First-principles data

According to rev-vdW-DF2, ScGe2InTe5 [P3m1] (at 4 GPa) has a cell volume per atom of 26.6 Å³ per atom.
At the DFT (PBEsol) level, Al3PAs2 [Imm2] (-2% uniaxial strain along [010]) shows a cell volume per atom of 21.8 Å³ per atom.
According to DFT (PBEsol), Bi$_{4}$AsO$_{4}$I [C2/m, monoclinic] (+1.5% uniaxial strain along [001]) has a cell volume per atom of 19.7 Å³ per atom.
According to DFT (PBEsol), AgCu$_{5}$Al$_{2}$ [R-3m, rhombohedral] has a cell volume per atom of 12.8 Å³ per atom.
According to DFT (r2SCAN), Cu [Fm-3m] (+3% uniaxial strain along [111]) has a cell volume per atom of 11.6 Å³ per atom. As measured, unstrained Cu (Fm-3m) has a volume of 11.83 Å³/atom (diffraction).
According to PET-MAD-S 1.6 (machine-learned potential), Ga$_{5}$InN$_{6}$ [P3m1, trigonal] has a cell volume per atom of 12.0 Å³ per atom.
According to DFT (PBE), Dy$_{3}$Mn$_{2}$Ga$_{3}$ [Cmcm, orthorhombic] has a cell volume per atom of 20.9 Å³ per atom.
At the DFT (r2SCAN) level, MgCd$_{2}$ZnSe$_{4}$ [Cm, monoclinic] shows a cell volume per atom of 26.6 Å³ per atom.
According to DFT (r2SCAN), Ti$_{5}$SiN$_{8}$ [F-43m, cubic] (+2% biaxial strain in the (001) plane) has a cell volume per atom of 10.6 Å³ per atom.
According to PBE+D3, ordered Sn$_{0.1}$Ge$_{0.9}$ [Imm2, orthorhombic] (at 6 GPa) has a cell volume per atom of 22.9 Å³ per atom.
According to PBE+D3(BJ), HfPtS$_{4}$ [P2/m, monoclinic] (-3.6% biaxial strain in the (100) plane) has a cell volume per atom of 18.9 Å³ per atom.
At the SevenNet-0 (machine-learned potential) level, Mg$_{10}$ZnPb [P-62m, hexagonal] (-0.75% biaxial strain in the (0001) plane) shows a cell volume per atom of 22.6 Å³ per atom.
According to LAK, MoCrAl [I4mm, tetragonal] has a cell volume per atom of 14.4 Å³ per atom.
According to PET-MAD-S 1.6 (machine-learned potential), ordered In$_{0.5}$Ga$_{0.5}$N [Pmc2$_{1}$, orthorhombic] (-1.5% uniaxial strain along [010]) has a cell volume per atom of 13.2 Å³ per atom.
According to SevenNet-0 (machine-learned potential), BaCrSb2 [I4/mmm] (-1.5% uniaxial strain along [001]) has a cell volume per atom of 29.8 Å³ per atom.
At the DFT-LDA level, Pb$_{2}$TiTaO$_{6}$ [P4/mmm, tetragonal] (+1.6% uniaxial strain along [110]) shows a cell volume per atom of 12.5 Å³ per atom.
According to MACE-MPA-0 (machine-learned potential), Ti2Sn3O10 [P42/mnm] has a cell volume per atom of 11.8 Å³ per atom.
At the DFT (PBE) level, Li$_{3}$Ga [Fm-3m, cubic] (-1% uniaxial strain along [111]) shows a cell volume per atom of 16.1 Å³ per atom.
According to DFT (PBEsol), ZrSn5N8 [F-43m] has a cell volume per atom of 13.3 Å³ per atom.
At the PET-OMAD-S (machine-learned potential) level, TaW [P4/nmm, tetragonal] shows a cell volume per atom of 16.6 Å³ per atom.
According to GFN1-xTB (tight binding), SnPbSi14 [P-42m] has a cell volume per atom of 23.5 Å³ per atom.
According to DFT (PBEsol), MgInAlO$_{4}$ [R3m, rhombohedral] (+1.5% uniaxial strain along [0001]) has a cell volume per atom of 11.3 Å³ per atom.
According to DFT (PBEsol), ZnTe [P63mc] (+1% biaxial strain in the (0001) plane) has a cell volume per atom of 28.4 Å³ per atom. In the lab, unstrained ZnTe (F-43m) shows a volume of 28.22 Å³/atom (diffraction).
At the MACE-MPA-0 (machine-learned potential) level, ordered Ga$_{0.75}$Al$_{0.25}$N [Pm, monoclinic] shows a cell volume per atom of 11.4 Å³ per atom.